Calculated properties

Formula & Space group & Case & lab value & Functional & Atomic volume [A^3/atom] \\
\hline
Nb3AlC2 & P63/mmc & - & - & PBEsol & 13.2 \\
AlLi$_2$NiO$_4$ & C2/m & biaxial ε$_∥$ = -0.75%, (001) plane & - & SevenNet-l3i5 (machine-learned potential) & 8.3 \\
gamma-CuI & F-43m & -2.25% biaxial strain in the (111) plane & unstrained CuI (F-43m): volume = 29.08 Å³/atom (diffraction) & PET-OMAD-S (machine-learned potential) & 25.8 \\
Sn2SiC & Cm & - & - & PBEsol & 19.3 \\
AlNi & R$\bar{3}$m & starting from the CuPt-type structure & AlNi (Pm-3m): volume = 11.96 Å³/atom (diffraction) & PBE & 12.6 \\
O$_8$Ti$_3$W & P2/m & - & - & PET-OMat-S (machine-learned potential) & 11.1 \\
AlAs$_2$Ga$_3$P$_2$ & Cm & - & - & SevenNet-0 (machine-learned potential) & 22.1 \\
FePtNi & P3m1 & - & - & MACE-MPA-0 (machine-learned potential) & 13.2 \\
Cd$_5$Pd$_5$Sr$_2$ & P$\bar{6}$m2 & biaxial ε$_∥$ = -1.2%, (0001) plane & - & PET-OMAD-S (machine-learned potential) & 20.4 \\
As$_3$Ga$_5$P$_2$ & Imm2 & uniaxially strained by -2% along [010] & - & PET-OMAD-S (machine-learned potential) & 21.4 \\
InAl2BAs4 & P3m1 & - & - & PBE & 22.5 \\
CdSiZn & P$\bar{6}$m2 & - & - & optB88-vdW & 19.8 \\
HgMg$_2$SeTe$_2$ & I$\bar{4}$m2 & - & - & PET-OMat-S (machine-learned potential) & 32.5 \\
B2 AuZn & Pm$\bar{3}$m & - & volume = 16.23 Å³/atom (diffraction) & AM05 & 15.3 \\
InAlN2 & P3m1 & -2% biaxial strain in the (11-20) plane & - & PBE & 13.1 \\
Ca$_2$O$_6$TiZr & Pmm2 & - & - & PBE & 13.8 \\
Hg$_2$S$_6$TeZn$_5$ & R3m & biaxial ε$_∥$ = -2%, (0001) plane & - & PBEsol & 21.5 \\
GeMgN$_2$ & P3m1 & - & - & PET-OMat-S (machine-learned potential) & 12.3 \\
1T-Se$_2$Sn & P$\bar{3}$m1 & pressurized to 6 GPa & Se2Sn (P-3m1) at ambient pressure: volume = 25.64 Å³/atom (diffraction) & PBE+D3(BJ) & 22.5 \\
MoW & Cmmm & - & - & vdW-DF2 & 16.9 \\
K$_2$O$_4$ZnZr & F$\bar{4}$3m & - & - & PBE & 22.4 \\
C$_4$MoTa$_2$V & C2/m & - & - & r2SCAN & 10.5 \\
rock-salt SrSe & Fm-3m & +1.2% uniaxial strain along [001] & unstrained SrSe (Fm-3m): volume = 30.23 Å³/atom (diffraction) & PBE+D3(BJ) & 30.2 \\
Nb$_2$O$_5$ & Pmmn & - & Nb2O5 (C2/c): volume = 11.91 Å³/atom (diffraction) & r2SCAN & 14.0 \\